First-principles data

IrSiS (space group P21/c) by r2SCAN → net magnetization 0.00 Bohr magnetons per atom
SrPoO3 (space group R-3) by r2SCAN → net magnetization 0.00 Bohr magnetons per atom
VNd7O4Se8 (space group Pbam) by r2SCAN → theoretical density 6.36 g/cc, formation energy with respect to competing phases -7 meV per atom
Cs2Mg2RhSb3O12 (space group P-1) by r²SCAN, with faces that a learned potential relaxed and DFT didn't → formation energy of a 5 nm nanoparticle from MLIP-relaxed slabs (no DFT relaxation) -1.757 eV per atom
Ba2CdHfO5 (space group Pnma) by HSE06 → calculated band gap 3.30 eV
chalcopyrite BeSiAs2 (space group I-42d), start: r²SCAN by GW (G0W0@r²SCAN) → calculated band gap 1.92 eV
CsRh3O6 (space group C2/m), (001) surface by r2SCAN → specific surface energy 0.30 J/m2
HfPbO3 (space group P21/c) by HSE06 → calculated min. direct gap 3.85 eV, calculated band gap in the presence of spin-orbit coupling 3.65 eV; vs measured: HfPbO3 (perovskite, Pbam): band gap 3.4 eV (optical measurement)
BeCd2MgS4 (space group C2221) by HSE06 → volume 22.4 Å3/atom
Cu4Te2SI (space group I-42m) by r2SCAN → volume 23.2 Å3/atom
BiTe2(12-31) (space group P-3m1) by r²SCAN+rVV10 (remark: perhaps lowered by a distortion) → specific surface energy 0.28 J/m2
Sn2SiS4 (space group I-42d) by r²SCAN+rVV10 → calculated min. direct gap 1.37 eV; vs measured: Sn2SiS4 (monoclinic, P21/c): band gap 2.0 eV
MnNi7O8 (space group Fm-3m) by r²SCAN+U → maximum magnetic moment on an individual atom 4.17 Bohr magnetons, μ0M 0.23 T, magnetic energy difference ΔE = E_other − EFM (lowest-energy other order) -100 meV per magnetic atom
Al2F7(11-20) (space group R3m) by r2SCAN → specific surface energy 0.94 J/m2
RuCoZr2(110) (space group Fm-3m) by r2SCAN → specific surface energy 2.03 J/m2
V2Zr3Si3C(11-22) (space group P63/mcm) by PBEsol → specific surface energy 2.45 J/m2